At the DFT-PBEsol level, CaTaO₃ [Pm3̄m, no. 221] (-0.75% uniaxial strain along [110]) shows a V/N of 12.7 Å³ per atom.

According to DFT-HSE06, a 2D sheet of SnMoSe₄ has a calculated band gap Eg of 0.00 eV.

According to PET-MAD-S 1.6 (machine-learned potential), Sn₃Si₃C₄Ge₂ [P3m1, no. 156] has a frequency of the lowest Γ-point optical mode (negative values denote imaginary frequencies) of 31.36 1/cm.

According to LAK, Ga₂B₂PSb₃ [R3m, no. 160] has a mean density of states in a window of roughly ±0.2 eV centred on EF of 0.051 states/eV per atom.

According to HSE06@PBE, PbSnO₂ [P4/nmm, no. 129] has a calculated band gap Eg of 1.16 eV.

According to PBE+D3(BJ), VSnS2Se2 [P-6m2] (at 6 GPa) has a calculated band gap Eg of 0.00 eV.

At the DFT-HSE06 level, PbTiBr6 [P312] shows a calculated Eg^dir of 2.374 eV.

According to r2SCAN+rVV10, ThNi2 [Fd-3m] has an E_f of -0.30 eV/atom.

Measurements on Co (Fm-3m) find a volume of 11.13 Å³/atom (diffraction). According to DFT-PBEsol, fcc Co (spins ferromagnetic) has a V/N of 10.5 Å³ per atom.

According to DFT-r2SCAN, Lu₄PdGe₈ [Pmm2, no. 25] (at 10 GPa) has a mean density of states in a window of roughly ±0.4 eV centred on EF of 0.294 states/eV per atom.

According to PBE+D3(BJ), HfVPtTe₆ [P3m1, no. 156] (+0.75% biaxial strain in the (0001) plane) has a V/N of 26.3 Å³ per atom.

As measured, unstrained ZnTe (F-43m) has an electronic permittivity of 7.28. At the DFT-PBE level, zinc-blende ZnTe (-1.6% uniaxial strain along [001]) (remark: doubtful) shows a relative permittivity εr (electronic contribution, averaged over directions) of 9.109.

When NbP (tetragonal, I41md) is measured, the density is 6.5 g/cm³ (298 K). At the DFT-r2SCAN level, NbP [P6̄m2, no. 187] shows a density ρ of 6.437 g/cc, an average nearest-neighbour interatomic distance of 2.542 Å, a cell length a of 3.332 Å, a c-axis length of 3.323 Å and an average of the 6 shortest interatomic distances from the Nb site of 2.542 Å.

According to DFT (LDA), ZnGeSe₂ [R3̄m, no. 166] has a frequency of the lowest Γ-point optical mode (negative values denote imaginary frequencies) of 32.18 1/cm.

According to EAM (force field), NiFe [R-3m] (+1.5% biaxial strain in the (0001) plane, other dimensions held) has a strain energy Es of 6.499 meV/atom and an average of the two in-plane principal stresses (tension taken as positive) of 6.080 GPa.

According to DFT (LDA), Ni₃Sn₂Bi₂ [C2/m, no. 12] (+0.75% biaxial strain in the (001) plane) has a mean density of states in a window of roughly ±0.2 eV centred on EF of 0.460 states/eV per atom, a strain energy Es of 1.058 meV/atom and an average of the two in-plane principal stresses (tension taken as positive) of 1.130 GPa.